MgAu2 (Fd-3m) was studied in MACE-MPA-0 (machine-learned potential), where its atomic volume equals 20 Å^3/atom. Within MEAM (force field), fcc Ca (Fm-3m) (at 0.5 GPa) is found to have an atomic volume of 42 Å^3/atom. Experiment gives Ca (Fm-3m) at ambient pressure a volume of 43.93 Å³/atom (298 K, diffraction). Within PET-OMAD-S (machine-learned potential), rock salt potassium chloride (Fm-3m) (at 2 gigapascals) is found to have an atomic volume of 28 Å^3/atom. As measured, KCl (Fm-3m) at ambient pressure has a volume of 30.94 Å³/atom (diffraction). Within PET-MAD-S 1.6 (machine-learned potential), ZnO (F-43m) (-2.4% uniaxial strain along [110]) is found to have an atomic volume of 12 Å^3/atom. In the lab, unstrained ZnO (P63mc) shows a volume of 11.90 Å³/atom (293 K, diffraction). HfMoCP (P3m1) was studied in PET-OMAD-S (machine-learned potential), where its atomic volume equals 13 Å^3/atom. Within PW91, rock-salt HfN (Fm-3m) is found to have an atomic volume of 12 Å^3/atom. Measurements on it find a volume of 11.53 Å³/atom (diffraction). ordered Ge0.5Si0.5O2 (Cmmm) was studied in GGA-PBEsol, where its atomic volume equals 9 Å^3/atom. face-centered cubic palladium was studied in GGA-PBEsol, where its atomic volume equals 15 Å^3/atom. In the lab, it shows a volume of 14.71 Å³/atom (diffraction). Ga4P3N (P-43m) was studied in PET-MAD-S 1.6 (machine-learned potential), where its atomic volume equals 18 Å^3/atom. Within r²SCAN, PtCu3 (P-6m2) is found to have an atomic volume of 13 Å^3/atom. Within AM05, B2 MgY (Pm-3m) is found to have an atomic volume of 27 Å^3/atom. Experimentally, it has a volume of 27.20 Å³/atom (diffraction). Within LDA, WAl5 (P6322) is found to have an atomic volume of 15 Å^3/atom. Within LDA, CaMg2As2 (P-3m1) is found to have an atomic volume of 22 Å^3/atom. Experiment gives it a volume of 23.26 Å³/atom (diffraction). Within GGA-PBEsol, B2SbP (P-4m2) is found to have an atomic volume of 14 Å^3/atom. Within PET-OMAD-S (machine-learned potential), Mg2TiSiO6 (R3) is found to have an atomic volume of 9 Å^3/atom. Within MS2, cubic boron arsenide ((111) plane strained biaxially by -1.6%) is found to have an atomic volume of 13 Å^3/atom. Experimentally, unstrained BAs (F-43m) has a volume of 13.63 Å³/atom (diffraction). anti-CdI2-type silver subfluoride was studied in RPBE, where its atomic volume equals 17 Å^3/atom. Experiment gives Ag2F (P-3m1) a volume of 14.56 Å³/atom (diffraction). Ni3Ti2S2 (R-3m) was studied in GGA-PBEsol, where its atomic volume equals 13 Å^3/atom. Within SevenNet-l3i5 (machine-learned potential), ThCr2Si2-type BaRh2As2 is found to have an atomic volume of 22 Å^3/atom. Ti2Ag (I4/mmm) was studied in PET-OMat-S (machine-learned potential), where its atomic volume equals 17 Å^3/atom. hexagonal vanadium disilicide was studied in LDA, where its atomic volume equals 12 Å^3/atom. Experiment gives it a volume of 12.82 Å³/atom (diffraction). Within PET-OMAD-S (machine-learned potential), orthorhombic calcium bromide is found to have an atomic volume of 32 Å^3/atom. In experiments on CaBr2 (Pnnm), the volume is 32.74 Å³/atom (diffraction). B2 TiRu (Pm-3m) ((110) plane strained biaxially by +1%) was studied in GGA-PBEsol, where its atomic volume equals 14 Å^3/atom. As measured, unstrained TiRu (Pm-3m) has a volume of 14.47 Å³/atom (diffraction). Within LDA, rock salt barium oxide is found to have an atomic volume of 20 Å^3/atom.